First-principles data

Q: What does DFT-PBE give for Zn2EuCSe [P3m1, trigonal]?
A: The total magnetic moment per atom is 1.40 μB per atom.

Task: estimate the HSE06@PBE result for Au7InO4 [C2/m, monoclinic] (ε_biax = +3% in the (100) plane).
Answer: calculated Eg 1.32 eV

Q: What does DFT-PBEsol give for ordered Sn0.25Ge0.75O2 [P2, monoclinic] (uniaxially strained by +2% along [001], zero transverse strain)?
A: The average nearest-neighbour interatomic distance is 1.901 Å, the minimum distance from O to its nearest neighbors is 1.871 Å and the largest O–ligand distance in the first coordination shell is 2.100 Å.

Task: estimate the r2SCAN+SOC result for Sn4Cu3Pt [P2/m, monoclinic] (ε_biax = -2% in the (010) plane) (remark: doubtful).
Answer: D(E) averaged from about 0.2 eV below to about 0.2 eV above EF 0.321 states/eV per atom

Q: What does DFT-PBEsol give for BN [F-43m]?
A: The ε(0) is 6.9.
In experiments on BN (F-43m), the static permittivity is 7.1 (300 K, infrared reflectivity).

Task: estimate the MACE-MPA-0 (machine-learned potential) result for TaWMo [P3m1].
Answer: heat of formation -0.10 eV/atom

Task: estimate the SevenNet-l3i5 (machine-learned potential) result for ordered In0.5Sc0.5N [P4/mmm, tetragonal].
Answer: Hill shear modulus 96.71 GPa, VRH Young's modulus 245.4 GPa, C11 323.6 GPa, C12 106.8 GPa, C13 114.2 GPa and C33 275.7 GPa

Task: estimate the DFT-HSE06 result for GeSb2S2Te2 [Cm, monoclinic] (pressurized to 1 GPa) (remark: doubtful: the gap is so narrow that the bands may be crossed or inverted).
Answer: calculated minimum direct band gap 0.162 eV

Q: What does DFT-PBE give for GaCuO2 [Cmc21, orthorhombic] (ε_biax = +1.5% in the (001) plane)?
A: The calculated Eg is 0.00 eV.
When unstrained GaCuO2 (phase not stated) is measured, the optical gap is 3.6 eV (direct absorption edge, at F and L points).

Task: estimate the DFT-r2SCAN result for Mg4Cd3O7 [Imm2, orthorhombic] (uniaxially strained by -0.5% along [010]).
Answer: unit-cell parameter a 3.338 Å, b 23.47 Å, cell length c 4.853 Å, crystallographic density Dx 4.774 g/cc, average nearest-neighbour interatomic distance 2.017 Å and minimum distance from Cd to its nearest neighbors 2.193 Å

Q: What does HSE06@PBE give for SnGeSi2O8 [Immm, orthorhombic] (pressurized to 12 GPa)?
A: The calculated minimum direct band gap is 5.027 eV.

Q: What does DFT-PBEsol give for CdCaO2 [P-4m2]?
A: The mean atomic volume is 16.7 Å³ per atom.

Q: What does GW (G0W0 from PBE) give for rock-salt GeS [Fm-3m] (remark: doubtful: the step to a band edge, which was taken from another method's bands, may not hold here)?
A: The calculated Eg is 0.00 eV.
Experiment gives GeS (Pnma) a band gap of 1.6 eV.

Q: What does DFT-PBE give for cubic ZrO2?
A: The unit-cell parameter a is 5.113 Å, the crystallographic density Dx is 6.122 g/cc and the average nearest-neighbour interatomic distance is 2.214 Å.
Experiment gives it a = 5.11 Å (cubic) and a density of 5.89 g/cm³ (cubic, single crystal).

Task: estimate the DFT-PBEsol result for rock-salt ScN (ε_biax = -1% in the (001) plane).
Answer: mean atomic volume 11.0 Å³ per atom
In the lab, unstrained ScN (Fm-3m) shows a volume of 11.39 Å³/atom (diffraction).

Task: estimate the DFT-PBE result for Ni3W2Si Laves phase.
Answer: mean atomic volume 12.2 Å³ per atom

Task: estimate the PET-OMat-S (machine-learned potential) result for Ni2Pt2GeSi3 [Pm, monoclinic] (uniaxially strained by -2% along [100]).
Answer: strain energy per atom 2.363 meV atom⁻¹ and longitudinal stress in uniaxial tension (+) or compression (−) -2.710 GPa

Q: What does DFT-PBE give for PtRb2Cl4 [P4/mmm, tetragonal] (uniaxially strained by +1% along [110])?
A: The mean atomic volume is 32.5 Å³ per atom.

Q: What does DFT (LDA) give for ordered InAs0.5P0.5 [P-4m2, tetragonal] (remark: without LO-TO splitting)?
A: The highest optical phonon frequency at Γ is 304 1/cm.

Q: What does PBE0@PBE give for ordered W0.5Mo0.5Te2 [P-6m2, hexagonal] (ε_biax = -0.75% in the (0001) plane)?
A: The calculated minimum direct band gap is 2.098 eV.

Q: What does DFT-PBEsol give for fergusonite NbYO4 (uniaxially strained by +2.25% along [001]) (remark: doubtful)?
A: The conduction-band effective mass is 1.39 mₑ.

Task: estimate the SevenNet-l3i5 (machine-learned potential) result for Zr3Sr2BaO9 [P-3m1, trigonal] (remark: without LO-TO splitting).
Answer: highest optical phonon frequency at Γ 808 1/cm

Task: estimate the MACE-MPA-0 (machine-learned potential) result for Al12Ta [Im-3, cubic] (remark: without LO-TO splitting).
Answer: highest optical phonon frequency at Γ 314 1/cm

Q: What does rSCAN give for AlCuIrRu [P4mm, tetragonal]?
A: The mean atomic volume is 13.1 Å³ per atom.

Q: What does MACE-MPA-0 (machine-learned potential) give for Cu2PtCo [P2/m, monoclinic]?
A: The bulk modulus B0 is 175 GPa.

Q: What does DFT-PBEsol give for AlCuTe2 [R3m, rhombohedral]?
A: The mean atomic volume is 27.0 Å³ per atom.

Task: estimate the DFT (LDA) result for Ga2In4PNAs4 [C222, orthorhombic].
Answer: mean atomic volume 23.0 Å³ per atom

Q: What does SevenNet-0 (machine-learned potential) give for ZrPtSi [P4222]?
A: The heat of formation is -0.67 eV/atom.

Task: estimate the DFT-r2SCAN result for BaSnZr2O6 [Pmm2] (-2.4% biaxial strain in the (010) plane) (remark: doubtful).
Answer: mh* (harmonic average over directions) 1.642 mₑ

Q: What does rev-vdW-DF2 give for Mo3ZrS8 [Pmm2, orthorhombic] (ε_biax = +1.2% in the (010) plane) (remark: doubtful: the average over energy may be far from the value at the Fermi level itself, and can even change the other way)?
A: The D(E) averaged from about 0.4 eV below to about 0.4 eV above EF is 0.308 states/eV per atom.

Q: What does GLLB-SC give for Cd4S3Se [Pm]?
A: The calculated minimum direct band gap is 2.071 eV.

Task: estimate the PBE+D3 result for Sn3MgO4 [Cm, monoclinic] (uniaxially strained by +2.4% along [001]).
Answer: calculated minimum direct band gap 1.406 eV